First-principles data

Within PBEsol, AlCo [No. 187] (on the lattice of TiCo) is found to have a magnetic moment per atom of 0.33 μB/atom.
CrN [No. 139] (+2.4% shear strain between [100] and [001]) was studied in PBEsol, where its magnetic moment per atom equals 0.00 μB/atom.
FeCoB [No. 69] (+4.5% shear strain between [010] and [100]) was studied in PBEsol, where its magnetic moment per atom equals 0.90 μB/atom.
Co$_{3}$NiCu$_{2}$ [No. 8] (+2% uniaxial strain along [010]) was studied in PBE, where its magnetic moment per atom equals 0.92 μB/atom.
Within PBEsol, CeYIr$_{6}$B$_{4}$ [No. 191] is found to have a magnetic moment per atom of 0.01 μB/atom.
Within PBE+U, Cs3V2O2F7 [C2/c] is found to have a magnetic moment per atom of 0.14 μB/atom.
Within LDA, VSnS$_{4}$ [No. 156] (-2.25% biaxial strain in the (0001) plane) is found to have a magnetic moment per atom of 0.17 μB/atom.
Within PBE, Mn$_{6}$IrGe$_{4}$ [No. 166] is found to have a magnetic moment per atom of 1.38 μB/atom.
CoCu [Pmmn] was studied in RPBE, where its magnetic moment per atom equals 0.76 μB/atom.
NiAs-type CrTe (-1% biaxial strain in the (0001) plane) was studied in r2SCAN, where its magnetic moment per atom equals 1.93 μB/atom. As measured, unstrained CrTe (P63/mmc) has a saturation moment per atom of 1.25 μB.
Within HSEsol, LiNbO3-type MnTiO$_{3}$ (at 8 GPa) is found to have a magnetic moment per atom of 0.00 μB/atom.
KGdCr2O6 [P4/mmm] (-3% biaxial strain in the (001) plane) was studied in PBE, where its magnetic moment per atom equals 1.10 μB/atom.
ilmenite-type NiTiO$_{3}$ was studied in r2SCAN, where its magnetic moment per atom equals 0.40 μB/atom. In experiments on NiTiO3 (R-3), the saturation moment per atom is 0.446 μB (in a saturating field, 1.5 K, pulsed-field magnetisation).
Ru2FeSn [Fm-3m] was studied in PBEsol, where its magnetic moment per atom equals 1.03 μB/atom. Experimentally, it has a saturation moment per atom of 0.825 μB (Heusler, 77 K, in a field of 7 kOe).
Within PBE, LaCrGe$_{3}$ [No. 194] is found to have a magnetic moment per atom of 0.26 μB/atom. As measured, it has a saturation moment per atom of 0.24 μB (hexagonal, magnetization).
A 2D form of MnGaAlS$_{4}$ was studied in PBE (remark: not the ground state), where its magnetic moment per atom equals 0.64 μB/atom.
Within PBE+U, FeCo$_{3}$Cu$_{3}$O$_{8}$ [No. 166] is found to have a magnetic moment per atom of 0.80 μB/atom.
WCrO$_{6}$ [No. 123] (-2% biaxial strain in the (001) plane) was studied in PBE, where its magnetic moment per atom equals 0.02 μB/atom.
Within SCAN, Y$_{2}$Mn$_{2}$O$_{7}$ [No. 227] (+0.75% biaxial strain in the (001) plane) is found to have a magnetic moment per atom of 0.55 μB/atom. Experimentally, unstrained Y2Mn2O7 (Fd-3m) has a saturation moment per atom of 0.4818 μB (powder, 5 K, magnetization versus field).
TiV4Si3 [I4/mcm] was studied in PBE, where its magnetic moment per atom equals 0.00 μB/atom.
Within PBE, Pb$_{2}$RuNbO$_{6}$ [No. 123] (on the lattice of Ba2RuNbO6) is found to have a magnetic moment per atom of 0.11 μB/atom.
Within LDA, MnO [No. 131] (remark: not the ground state) is found to have a magnetic moment per atom of 1.40 μB/atom.
A 2D form of GeCrTe$_{3}$ was studied in PBE, where its magnetic moment per atom equals 0.60 μB/atom.
Within r2SCAN, RuPBr [No. 187] (at 1.5 GPa) is found to have a magnetic moment per atom of 0.63 μB/atom.
Cu$_{2}$MnSiTe$_{4}$ [No. 121] (at 4 GPa) was studied in revPBE, where its magnetic moment per atom equals 0.60 μB/atom.
Within vdW-DF-C09, ilmenite TiFeO$_{3}$ (+3% biaxial strain in the (0001) plane, other dimensions held) is found to have a magnetic moment per atom of 0.80 μB/atom.
HfW$_{2}$VSi$_{4}$ [No. 6] was studied in r2SCAN, where its magnetic moment per atom equals 0.14 μB/atom.
Ti$_{2}$NbMoO$_{8}$ [No. 6] was studied in PBE (remark: doubtful), where its magnetic moment per atom equals 0.12 μB/atom.
BaSrRu$_{2}$O$_{6}$ [No. 51] (Pmma order with 33% unlike pairs) was studied in PBEsol, where its magnetic moment per atom equals 0.32 μB/atom.
Within PBEsol, VAl2 [I4/mmm] (remark: not the ground state) is found to have a magnetic moment per atom of 0.21 μB/atom.
Mn$_{2}$FePt [No. 123] (on the lattice of Mn2FeNi) was studied in PBE (remark: doubtful), where its magnetic moment per atom equals 1.78 μB/atom.
AgCo [R-3m] was studied in PBE, where its magnetic moment per atom equals 0.85 μB/atom.